Calculated properties

Compound, Space group, Case, experimental value, Method, Remark, Result
titania-II, Pbcn, "silver replacing titanium (Ag_Ti), 12.5% Ag", "TiO2 (Pbcn): band gap = 3.18 eV (powder, nanostructure, valence-loss EELS and UV-VIS diffuse reflectance)", PBEsol, "doubtful: the moment doesn't fit the electron count, so bands are partly filled on this k-mesh", theoretical largest eigenvalue gap in the neighborhood of the Fermi level 1.516 eV; theoretical HOMO-LUMO gap 0.000 eV
CaLa2RuO6, P2_1/c, "neutral calcium antisite on the ruthenium site (Ca_Ru), 40-atom cell", -, HSE12s, doubtful, theoretical largest eigenvalue gap in the neighborhood of the Fermi level 1.616 eV